First-principles data

PBEsol+DMFT at 600 K with a fixed double counting gives HfTiMnNiSi2 (P21/m) (double counting: fixed, bands: pbesol, kelvin: 600) a magnetic-ion character at the poorer band edge in DMFT, set to 0 if gapless or if a wide band determines the gap of 0.00 %. r²SCAN+rVV10 gives ScGa₂CrSe₆ (Pmn2₁) an E_f of -1.05 eV/atom. r2SCAN gives GeNb₂O₅ (P1̄) a D_calc of 4.66 g/cm3, a ΔE vs. competing phases of 74 meV atom⁻¹, an atomization energy per atom of 6.32 eV/atom and a D(EF) of 0.15 per eV per atom. r2SCAN predicts that the (10-2) surface of Nd2NiPtO6 (P21/c) has an E_surf of 1.62 J/m². r2SCAN predicts that LiCa₂NiN₂ (P4₂/mnm) has a total magnetic moment per atom of 0.17 μB/atom. derived from the RPA on formation and cohesion (on r²SCAN's orbitals) gives Sr₆Y₂Al₄O₁₅ (C2) a RPA formation energy per O atom of -6.13 eV. r²SCANh predicts that KNi₂O₄ (P2₁/m) has a calculated lowest direct bandgap of 1.44 eV and a D_calc of 4.25 g/cm3. r2SCAN predicts that MgScZr₂O₅N (P1) has a calculated bandgap of 3.67 eV. r2SCAN gives ordered K₀.₅Li₁.₅S (P3̄m1) a volume per atom of 18.2 Å^3/atom. r²SCAN+rVV10 gives Cu₅InTe₄ (P1) a volume per atom of 23.2 Å^3/atom. r²SCAN+rVV10 gives NiTeSe5 (P1) a volume per atom of 24.2 Å^3/atom. As measured, SrMnO3 (6-layer polytype, P63/mmc) has a bulk modulus of 143.7 GPa (powder, synchrotron XRD in diamond anvil cell). r²SCAN+U predicts that strontium manganese trioxide (SrMnO₃) (P6₃/mmc) has a bulk modulus B of 161 GPa.